Simulation summary

With PET-OMAD-S (machine-learned potential), we obtain for BaAlSiH in P3m1 a bulk modulus B of 49 GPa.
With LDA, we obtain for TaTiAl6 in Cmmm (remark: doubtful: it includes the strain energy of another functional's geometry) a ΔH_mix relative to TiAl3 (I4/mmm) and TaAl3 (I4/mmm) of -5.970 meV per atom.
Calculations on Na4HCl3 in Pm-3m with PBEsol (remark: doubtful: the cell and its end members may not have kept one structure) yield a ΔH_mix relative to NaCl (Fm-3m) and NaH (Fm-3m) of 40.59 meV per atom.
Calculations on ScYAlN3 in P3m1 with PET-OMAD-S (machine-learned potential) yield a ΔH_f of -1.64 eV per atom.
Calculations on L11 PtCu in R-3m (biaxially strained by +2% in the (0001) plane) with r2SCAN (remark: without LO-TO splitting) yield a maximum zone-center phonon frequency (no LO-TO splitting) of 242 cm^-1.
Calculations on rutile SnO2 in P42/mnm (-1% biaxial strain in the (001) plane) with rigid-ion Morse (force field) yield a strain energy per atom of 3.070 meV per atom and a half-trace of the in-plane stress tensor (compression negative) of -4.186 GPa.
With PBEsol, we obtain for B1 titanium carbide (+1.6% equibiaxial strain in (001), other strain components zero) a density of states N(E) averaged over approximately E_F ± 0.2 eV of 0.153 states/eV per atom, a mean Fermi velocity ⟨v_F⟩ of 5.618 10⁵ m/s, a Drude plasma energy ħω_p averaged over directions of 3.507 eV, an intraband plasma frequency ω_p (E ∥ ab) of 3.533 eV, a c-axis unscreened plasma energy of 3.455 eV and a ρ_0λ averaged over transport directions of 24.64 10⁻¹⁶ Ω m².
Measurements on ZnS (sphalerite, F-43m) find a band gap of 3.8 eV (p-type). Calculations on zinc sulfide (ZnS) in F-43m (lattice fixed to that of ZnSe) with B3LYP yield a theoretical direct gap E_g,dir of 2.860 eV.
With r2SCAN+D3(BJ), we obtain for magnesium silicide (Mg2Si) in Fm-3m (biaxially strained by -2.4% in the (001) plane) a strain energy per atom of 11.80 meV per atom and a half-trace of the in-plane stress tensor (compression negative) of -3.847 GPa.
In the lab, unstrained NaCl (NaCl type, Fm-3m) shows a band gap of 8.5 eV. Calculations on B1 sodium chloride (biaxially strained by +1.5% in the (001) plane) with GW (G₀W₀@PBE) yield a theoretical direct gap E_g,dir of 7.985 eV.
Experiment gives SiO2 (I-42d) a = 5.07, c = 7.17 Å (β-cristobalite). Experiment gives SiO2 (hexagonal) a density of 2650 kg/m³ (298 K). Calculations on beta-cristobalite SiO2 in I-42d with PBEsol yield a density ρ of 2.198 g/cm³, a nearest-neighbor distance averaged over all atoms of 1.631 Å, a cell length c of 7.360 Å and a shortest Si–X distance (X any atom) of 1.631 Å.
With LDA, we obtain for nickeline (nickel arsenide) (remark: doubtful) a mean Fermi velocity ⟨v_F⟩ of 5.363 10⁵ m/s.
When ScB2 (P6/mmm) is measured, the volume is 10.08 Å³/atom (diffraction). With CHGNet 0.3.0 (machine-learned potential), we obtain for AlB2-type scandium diboride an average volume per atom of 10.1 Å³/atom.
As measured, Al2Cu (I4/mcm) at ambient pressure has a Poisson's ratio of 0.34 (4.2 K, ultrasonic pulse-echo) and a Debye temperature of 402 K (single crystal, from elastic constants, pulse-echo-overlap elastic constants at 4.2 K). With PBEsol, we obtain for theta-Al2Cu in I4/mcm (at 3 GPa) an elastic tensor component C33 of 214.3 GPa, an elastic tensor component C44 of 31.81 GPa, a Hill-averaged Poisson ratio of 0.329, a longitudinal wave speed c_L in a polycrystal of 6.319 km s⁻¹, a transverse acoustic velocity v_T in polycrystalline form of 3.188 km s⁻¹ and a Debye temperature derived from elastic moduli of 440.4 K.
Calculations on Ni2AgSi in Fm-3m with PBEsol (remark: without LO-TO splitting) yield a maximum zone-center phonon frequency (no LO-TO splitting) of 248 cm^-1.
When La2O3 (C-form, Ia-3) is measured, the optical gap is 5.6 eV (film, onset of strong absorption, UV absorption edge). Calculations on hexagonal lanthanum oxide (biaxially strained by +1.2% in the (0001) plane) with GW (G₀W₀@PBE) yield a theoretical direct gap E_g,dir of 5.471 eV.
In the lab, TaC (NaCl type, Fm-3m) shows a formation enthalpy of -34.2 kcal/mol (298 K). Calculations on tantalum carbide (TaC) in P-62m with r2SCAN yield a ΔH_f of -0.23 eV per atom.
With r2SCAN+D3(BJ), we obtain for alpha′-Ag3In in Pm-3m (at 2.5 GPa) a theoretical VBM–CBM gap of 0.00 eV.
With PET-OMAD-S+D3(BJ) (machine-learned potential), we obtain for GaAl2AsSb2 in I-4m2 a VRH shear modulus G of 30.17 GPa, a modulus of elasticity (Hill average) of 77.43 GPa, an elastic tensor component C11 of 107.0 GPa, an elastic tensor component C12 of 26.56 GPa, an elastic tensor component C13 of 46.07 GPa and an elastic tensor component C33 of 84.55 GPa.
Experiment gives unstrained MgAg (Pm-3m) a resistivity of 4.873 μΩ cm. With PBEsol, we obtain for B2 MgAg (+4.5% equibiaxial strain in (001), other strain components zero) a bulk resistivity at room temperature of 5.3 micro-ohm cm.
With PET-OMat-S (machine-learned potential), we obtain for NaLi2As in Fm-3m (remark: without LO-TO splitting) a maximum zone-center phonon frequency (no LO-TO splitting) of 318 cm^-1.
As measured, CdS (F-43m) has a formation enthalpy of -148 kJ/mol (give or take 0.022, at 298 K, by oxide melt solution calorimetry). Calculations on zinc-blende CdS in F-43m with LDA yield a ΔH_f of -0.68 eV per atom.
With PET-OMAD-S (machine-learned potential), we obtain for half-Heusler LiInGe in F-43m a longitudinal wave speed c_L in a polycrystal of 4.092 km s⁻¹, a transverse acoustic velocity v_T in polycrystalline form of 2.437 km s⁻¹ and a Debye temperature derived from elastic moduli of 292.3 K.
Calculations on TiMoSiC in P6_3mc with PBEsol yield a density of states N(E) averaged over approximately E_F ± 0.2 eV of 0.381 states/eV per atom, a VRH shear modulus G of 121.8 GPa, a modulus of elasticity (Hill average) of 306.2 GPa, an elastic tensor component C11 of 324.6 GPa, an elastic tensor component C12 of 132.9 GPa and an elastic tensor component C13 of 161.4 GPa.
In the lab, LiF (Fm-3m) at ambient pressure shows a = 4.03 Å (298 K, x-ray diffraction). In the lab, LiF (rock-salt, Fm-3m) at ambient pressure shows a density of 2.6 g/cm³. With PBEsol, we obtain for lithium fluoride (LiF) in Fm-3m (at 6 GPa) a cell parameter a of 3.920 Å, a density ρ of 2.860 g/cm³, a nearest-neighbor distance averaged over all atoms of 1.960 Å, a min. F–1NN distance of 1.960 Å, a longest center-to-vertex distance in the F coordination polyhedron of 1.960 Å and a (V − V_0)/V_0 of -6.835 %.
With r2SCAN, we obtain for AlB2N2P in I-4m2 a ΔH_f of -0.73 eV per atom.
With PBE, we obtain for TiMo3 in P4/mmm a density of states N(E) averaged over approximately E_F ± 0.2 eV of 0.684 states/eV per atom and a mean Fermi velocity ⟨v_F⟩ of 5.913 10⁵ m/s.
Experiment gives unstrained LiZnN (F-43m) a band gap of 1.91 eV (at an unstated temperature). With PBEsol, we obtain for Nowotny–Juza lithium zinc nitride (+3% equibiaxial strain in (111), other strain components zero) a theoretical VBM–CBM gap of 0.39 eV.
With r2SCAN, we obtain for TiAl3 in P4/mmm a density of states N(E) averaged over approximately E_F ± 0.2 eV of 0.710 states/eV per atom, a Drude plasma energy ħω_p averaged over directions of 5.276 eV, an intraband plasma frequency ω_p (E ∥ ab) of 5.205 eV, a c-axis unscreened plasma energy of 5.417 eV, a ρ_0λ averaged over transport directions of 9.639 10⁻¹⁶ Ω m² and an in-plane ρλ product of 9.910 10⁻¹⁶ Ω m².
With PBEsol, we obtain for Li3Ga2 in R-3m a phonon-induced electrical resistivity parallel to the basal plane at room temperature of 10.52 micro-ohm cm, a c-axis electron-phonon resistivity at room temperature of 14.66 micro-ohm cm, a total EPC strength λ of 0.343 and an electron mean free path λ (300 K) of 13.36 nm.
With PBE, we obtain for A15 V3Ge a density of states N(E) averaged over approximately E_F ± 0.2 eV of 1.483 states/eV per atom.
Measurements on Bi (R-3m) find a volume of 35.39 Å³/atom (diffraction). With PET-OMat-S (machine-learned potential), we obtain for bismuth (Bi) in P6_3/mmc an average volume per atom of 31.0 Å³/atom.